Simulation summary

- RuCoNi2Ge4 (space group Pm), (001) biaxial strain, ε = +1.5%: PBEsol lattice constant a 8.340 Å, lattice constant b 3.223 Å, lattice constant c 8.179 Å, density 8.635 g/cm³, mean distance to the nearest neighbour 2.359 Å, shortest distance from Ge to its first shell of neighbours 2.285 Å
- Pb2ZrTiO6 (lead zirconate titanate 50/50) (space group Pmm2), initial symmetry Pmm2: RPBE (remark: doubtful: it includes the strain energy of another functional's geometry) energy of formation -2.20 eV/atom
- RuFeGa2 (space group P4/mmm), P = 6 GPa: PBE lattice constant a 2.960 Å, lattice constant c 5.840 Å, density 9.618 g/cm³, mean distance to the nearest neighbour 2.539 Å, mean distance from the Ga site to its 14 nearest neighbours 2.721 Å
- rock-salt TaC (space group Fm-3m), +2.25% biaxial strain in the (110) plane: MS2 density of states within about 0.2 eV of the Fermi level 0.314 states/eV per atom, mean Fermi velocity 9.511 10⁵ m/s
- SnZrNb2S8 (space group P3m1), (0001) biaxial strain, ε = +0.8%: PBE+D3(BJ) density of states within about 0.4 eV of the Fermi level 0.355 states/eV per atom, energy relative to the unstrained cell 1.423 meV/atom, mean in-plane stress, positive in tension 1.358 GPa
- Zr2NbGe6 (space group C222), using the Ta2NbGe6 cell parameters: PBE density of states within about 0.2 eV of the Fermi level 0.289 states/eV per atom
- Y11Fe4In9 (space group Cmmm): PBE net moment 0.20 μB/atom
- beta-trisilicon tetranitride (space group P63/m): revPBE+D3(BJ) theoretical smallest direct gap 4.460 eV; vs lab value: Si3N4 (cubic spinel, Fd-3m): band gap = 4.8 eV (powder, soft X-ray absorption and emission spectroscopy)
- Sr2GeCrO6 (space group P-3m1): r²SCAN+rVV10 net moment 0.20 μB/atom
- WMoO6 (space group P4cc), (001) biaxial strain, ε = -1.5%: PET-OMat-S (machine-learned potential) volume 13.8 Å³/atom
- Cu7Zn (space group P2/m): AM05 volume 11.4 Å³/atom
- K2CdF2Br2 (space group P4/mmm): r²SCAN+rVV10 theoretical smallest direct gap 4.017 eV
- MgGeTi2O6 (space group R3): PBE energy of formation -2.53 eV/atom
- Mg2ZrVS6 (space group R3): PBE energy of formation -1.19 eV/atom
- Hf2Au (space group I4/mmm), (001) biaxial strain, ε = +1.5%: optB88-vdW volume 20.7 Å³/atom; vs lab value: unstrained Hf2Au (I4/mmm): volume = 20.19 Å³/atom (diffraction)
- SnSi5C6 (space group P3m1), at 4.5 GPa: PBE hole mass (harmonic mean over directions) 0.574 m_e
- Hf2TiVS8 (space group Pm): PBE density of states within about 0.4 eV of the Fermi level 0.293 states/eV per atom, spin polarisation near the Fermi level 78.16 %, largest spin moment on one atom 1.012 μB
- cinnabar-type cadmium(II) telluride: PET-OMat-S (machine-learned potential) energy of formation -0.36 eV/atom; vs lab value: CdTe (F-43m): formation enthalpy = -99.6 kJ/mol (298 K)
- rhombohedral potassium metaniobate: PBEsol volume 12.8 Å³/atom; vs lab value: KNbO3 (P4mm): volume = 12.98 Å³/atom (diffraction)
- Al6PAs5 (space group Pm), (001) biaxial strain, ε = -4.5%: PET-OMat-S (machine-learned potential) energy relative to the unstrained cell 48.92 meV/atom, mean in-plane stress, positive in tension -8.073 GPa
- Cu2MgSiO4 (space group P-3m1), P = 9 GPa: r²SCAN+D4 (remark: doubtful) density of states within about 0.2 eV of the Fermi level 0.248 states/eV per atom
- beta-trigermanium tetranitride (space group P63/m), relaxed from P63: PBEsol theoretical smallest direct gap 1.842 eV
- NiCo2As2Cl2 (space group Cm), under +0.75% shear between [010] and [001]: PET-OMat-S (machine-learned potential) energy relative to the unstrained cell 0.078 meV/atom, shear stress 0.170 GPa
- RbLiTa2O6 (space group Fm-3m), P = 2.5 GPa: PBEsol bulk modulus 216 GPa